Simulation summary

B2 NiAl (space group Pm-3m, #221), -0.8% biaxial strain in the (111) plane by DFT-LDA => mean atomic volume 11.3 Å³/atom; vs lab value: unstrained NiAl (Pm-3m): volume = 11.96 Å³/atom (diffraction)
rhombohedral perovskite LaCrO₃ by PET-OMat-S (machine-learned potential) => mean atomic volume 12.2 Å³/atom; vs lab value: volume = 11.79 Å³/atom (diffraction)
In₃Cu₅O₄ (space group C2/m, #12), at 5 GPa by DFT (PBE) => mean atomic volume 15.3 Å³/atom
ordered W₀.₅Mo₀.₅S₂ (space group P-6m2, #187), -1% biaxial strain in the (0001) plane by GFN1-xTB (tight binding) (remark: doubtful: it relaxed to a cell whose proportions differ from the given one's by over 8%) => mean atomic volume 17.0 Å³/atom
ordered Zr₀.₂₅Ti₀.₇₅Si (space group Pm, #6), at 2 GPa by DFT (PBE) => mean atomic volume 15.6 Å³/atom
Y₂AsPSe₈ (space group I-4m2, #119) by DFT (PBEsol) => mean atomic volume 27.7 Å³/atom
Ge4SeTe3 (space group C2/m), at 2 GPa by DFT (PBEsol) => mean atomic volume 23.8 Å³/atom
PbCdSe₂ (space group P3m1, #156), at 2 GPa by r2SCAN meta-GGA => mean atomic volume 32.1 Å³/atom
Cu₅Sn₃ (space group P-6m2, #187) by DFT (PBE) => mean atomic volume 17.4 Å³/atom
In₆AlAs₄Sb₃ (space group R3m, #160) by SCAN => mean atomic volume 30.2 Å³/atom
In4P2AsSb (space group Pm), +0.75% uniaxial strain along [001] by PET-OMat-S (machine-learned potential) => mean atomic volume 29.8 Å³/atom
Ti5C2N3 (space group C2/m), +1.5% biaxial strain in the (001) plane by DFT (PBE) => mean atomic volume 10.0 Å³/atom